TbAsS (Pnma) by PBE → formation energy -1.58 eV atom⁻¹
CuMnF4 (P21/c) by HSE06 → calculated smallest direct gap 3.20 eV, D_calc 4.29 g/cc
Y3Os8B6 (Fmmm) by r²SCAN → magnetization M 0.00 μB/atom
LiTe (P4_2/mnm), no spin by r2SCAN+rVV10 → atomic volume 29.6 A^3/atom
Mg3SiTe (P4/nmm) by r2SCAN+rVV10 → magnetization M 0.00 μB/atom
MgPdHg (P-3m1) by r²SCAN → magnetization M 0.00 μB/atom
TlFeCr2O8 (C2/m) by r²SCAN → maximum on-site magnetic moment 3.84 μ_B, magnetisation μ_0M 0.00 T, energy of the lowest non-ferromagnetic order relative to the ferromagnetic state -16 meV per magnetic atom
Cs2MnAuF8 (P-1) by r2SCAN+U+rVV10 → D_calc 5.28 g/cc
CaFe2PtO6 (C2/c) by HSE06 → atomic volume 12.3 A^3/atom
K3ZnH5 (I4/mcm) by r2SCAN+rVV10 → calculated VBM–CBM gap 4.11 eV
Nb5Ir3 (P6_3/mcm) by PBE → D_calc 12.46 g/cc, decomposition energy ΔE_d (compound minus competing phases) 125 meV per atom, atomisation energy per atom 7.48 eV atom⁻¹, density of states at the Fermi level 1.12 per eV per atom
Cs2AgRhCl6 (P-3m1) by r2SCAN+rVV10 → D_calc 4.15 g/cc, decomposition energy ΔE_d (compound minus competing phases) 13 meV per atom, atomisation energy per atom 3.34 eV atom⁻¹
W2Be2Si (I4/mmm) by r²SCAN → magnetization M 0.00 μB/atom
BaSrPtH6 (Aea2) by r²SCAN → magnetization M 0.00 μB/atom
strontium bromide iodide (Pnma) by r2SCAN+rVV10 → atomic volume 33.0 A^3/atom
Sr2CrOsO6 (Fm-3m) by r²SCAN → D_calc 7.18 g/cc, decomposition energy ΔE_d (compound minus competing phases) -74 meV per atom, atomisation energy per atom 5.65 eV atom⁻¹
Fe5Al3O12 (P1) by r²SCAN → formation energy -2.24 eV atom⁻¹
U9N8 (C2/m) by r²SCAN (remark: the magnetic order is undecided) → maximum on-site magnetic moment 1.56 μ_B, magnetisation μ_0M 0.00 T, magnitude of the spin polarisation P at the Fermi energy 0.0 %, energy of the lowest non-ferromagnetic order relative to the ferromagnetic state -2 meV per magnetic atom
Co3CrO4(OH)4 (P212121) by r²SCAN → maximum on-site magnetic moment 2.34 μ_B, magnetisation μ_0M 0.00 T, energy of the lowest non-ferromagnetic order relative to the ferromagnetic state -6 meV per magnetic atom
CdP4 (P21/c) by r2SCAN+rVV10 → shear elastic modulus 33 GPa, E 86 GPa
Se6BrCl2 (Cm) by r2SCAN+rVV10 → magnetization M 0.00 μB/atom
Lu2PdP2 (P6_3/mmc) by r²SCAN → atomic volume 19.3 A^3/atom
antiperovskite Mg3SbN by PBE → atomic volume 16.8 A^3/atom
TlAuCl2 (Cmme) by r²SCAN → formation energy -0.76 eV atom⁻¹
Ca5Y4O11 (C2/m) by r²SCAN → atomic volume 14.1 A^3/atom
Na2Mn3Cl8 (C2/m) by r²SCAN → magnetization M 0.00 μB/atom
Al6C3N2 (R-3m) by r²SCAN → D_calc 3.04 g/cc, decomposition energy ΔE_d (compound minus competing phases) 101 meV per atom, atomisation energy per atom 5.54 eV atom⁻¹, density of states at the Fermi level 0.05 per eV per atom [measured: density 3.076 g/cm³ (X-ray density, X-ray diffraction)]
Al2TeS2 (R3m) by HSEsol → calculated VBM–CBM gap 2.18 eV
LiVCl3 (R3c) by r²SCAN → calculated VBM–CBM gap 2.10 eV
K4PbO4 (I-4), no spin by PBE → atomic volume 25.7 A^3/atom [measured: K4PbO4 (P-1): volume 20.79 Å³/atom (diffraction)]
LiBe6 (P-6m2) by r²SCAN → shear elastic modulus 87 GPa, E 201 GPa
In2ClF (P2_1/m) by r2SCAN+rVV10 → formation energy -1.39 eV atom⁻¹